rev-vdW-DF2 predicts that Zr3SnSe6Te2 [P1] (at 2 GPa) has a volume of 26.1 Å³ per atom.

DFT-PBEsol predicts that FePt6Ni [P4/mmm, no. 123] (+3% biaxial strain in the (001) plane) has a volume of 14.4 Å³ per atom.

DFT-PBEsol predicts that CdTl4P4Se [R3m] has a volume of 27.4 Å³ per atom.

N12 gives PbZn4S5 [I4/mmm, no. 139] a volume of 18.2 Å³ per atom.

HSE12s predicts that HfRh5 [Cmmm, no. 65] has a volume of 14.4 Å³ per atom.

MACE-MPA-0 (machine-learned potential) predicts that A15 Cr3Si (+3% biaxial strain in the (001) plane) has a volume of 11.9 Å³ per atom. In experiments on unstrained Cr3Si (Pm-3n), the volume is 11.81 Å³/atom (diffraction).

DFT-PBEsol gives Ni3Pt2Ga [Cmmm, no. 65] a volume of 12.5 Å³ per atom.

DFT-PBEsol predicts that Ruddlesden–Popper Sr3Ti2O7 [I4/mmm] (+0.75% biaxial strain in the (100) plane) has a volume of 12.9 Å³ per atom. As measured, unstrained Sr3Ti2O7 (I4/mmm) has a volume of 12.92 Å³/atom (diffraction).

DFT-r2SCAN predicts that HgCd2SnS4 [Cmmm] has a volume of 21.3 Å³ per atom.

DFT-PBEsol predicts that Ca2V2Ni11Pd [I4/mmm, no. 139] (at 4 GPa) has a volume of 12.1 Å³ per atom.

DFT-PBEsol gives Au8In2SnPbSb4 [Cmmm] a volume of 22.8 Å³ per atom.

r²SCAN+rVV10 predicts that SnGeO2 [Pc] has a volume of 17.2 Å³ per atom.